AgNi3Cu2 in P-3m1 / HSE06 hybrid DFT / computed band gap: 0.00 eV
CaPbMo2O8 in I-4 / DFT-LDA / computed band gap: 2.99 eV
niobium(II) sulfide (NbS) in P-6m2, -1% biaxial strain in the (10-10) plane / HSEsol / computed band gap: 0.00 eV
IrFe8 in I4/mmm / HSE06 hybrid DFT (remark: doubtful: it relaxed to a cell whose proportions differ from the given one's by over 8%) / computed band gap: 0.00 eV
CaScAl6 in P4/mmm / HSE06 hybrid DFT / computed band gap: 0.00 eV
GaAs5 in Cc / HSE06+D3(BJ) / computed band gap: 0.71 eV
D0a TaNi3, +2% uniaxial strain along [100] / DFT (PBEsol) / computed band gap: 0.00 eV
ZnNi2Br6 in P-31m / rVV10 / computed band gap: 0.83 eV
YCuHf2N4 in Cmcm / r2SCAN meta-GGA / computed band gap: 0.37 eV
Ag5Zn4Al in P4/mmm / HSE06 hybrid DFT / computed band gap: 0.00 eV
Ba2LaCoO6 in Fm-3m, +1% biaxial strain in the (001) plane / HSE06 hybrid DFT (remark: doubtful) / computed band gap: 1.44 eV
InZnVF6 in P312, no spin / WC (remark: doubtful: the gap is so narrow that the bands may be crossed or inverted) / computed band gap: 0.03 eV
C6Cl4O2 in P21/c, at 4.5 GPa / DD-PBE0 / computed band gap: 2.66 eV
IrCu6 in R-3m / r2SCAN meta-GGA / computed band gap: 0.00 eV
niobium disulphide (NbS2), two-dimensional structure, +2% uniaxial strain in its plane, at right angles to a shortest lattice vector / rVV10 / computed band gap: 0.00 eV
bismuth oxytelluride (Bi2O2Te) in I4/mmm, +3% shear strain between [100] and [001] / r2SCAN+rVV10 (remark: doubtful: the gap is so narrow that the bands may be crossed or inverted) / computed band gap: 0.12 eV
Kr in R-3m, at 8 GPa / rev-vdW-DF2 / computed band gap: 7.66 eV; vs expt.: Kr (Fm-3m) at ambient pressure: band gap 11.6 eV (exciton series limit in absorption and reflection)
C10HgMn2O10 in P-1, +4.5% biaxial strain in the (010) plane, other dimensions held / rVV10 / computed band gap: 2.54 eV
Mg2HgZn2Te5 in I-4m2 / HSE06 hybrid DFT / computed band gap: 1.90 eV
ScSb3Se4Te2 in Cm, -3% uniaxial strain along [010] / HSE06+D3 / computed band gap: 0.94 eV
Ge5Si4C in Imm2, +0.5% biaxial strain in the (001) plane / BEEF-vdW / computed band gap: 0.00 eV
Si2CN4 in Aea2, -4.5% biaxial strain in the (010) plane / GFN1-xTB (tight binding) / computed band gap: 3.53 eV
CaGe2O5 in P-1 / HSE06 hybrid DFT / computed band gap: 4.64 eV
Fr4NaAg3S4 in C2/m / HSE06 hybrid DFT / computed band gap: 2.55 eV